Simulation summary

With PET-MAD-S 1.6+D3(BJ) (machine-learned potential), we obtain for Al2CuKSe4 in I-4 a formation energy per atom of -0.89 eV atom⁻¹.
Calculations on AgAuTiMg in F-43m with EAM (force field) yield a lowest optical phonon frequency at Γ (imaginary shown as negative) of 102.4 cm-1.
Calculations on Ga2InCo4Mn in Pmmm with DFT-PBEsol yield a formation energy per atom of -0.11 eV atom⁻¹.
With DFT-HSE06, we obtain for B2PAs in P-4m2 (-1.5% (100) biaxial strain) (remark: without LO-TO splitting) a highest-frequency Γ mode without LO–TO splitting of 815 cm-1.
With DFT-r2SCAN, we obtain for thortveitite-type In2Si2O7 (-1.6% [010] uniaxial strain) a V/N of 11.9 Å3/atom. As measured, unstrained In2Si2O7 (C2/m) has a volume of 11.89 Å³/atom (300 K, diffraction).
With r2SCAN+rVV10, we obtain for Pb2SnO4 in P1 (+4.5% (001) biaxial strain) a V/N of 18.4 Å3/atom.
Calculations on PbCsI3 in Cmcm with DFT-PBEsol yield a formation energy per atom of -1.20 eV atom⁻¹. In the lab, PbCsI3 (Pnma) shows a formation enthalpy of -538.9 kJ/mol (solution calorimetry in DMSO).
With DFT-PBEsol, we obtain for rock-salt HfN in Fm-3m (remark: doubtful) a max. Γ phonon freq. (computed cell) of 504.8 cm-1.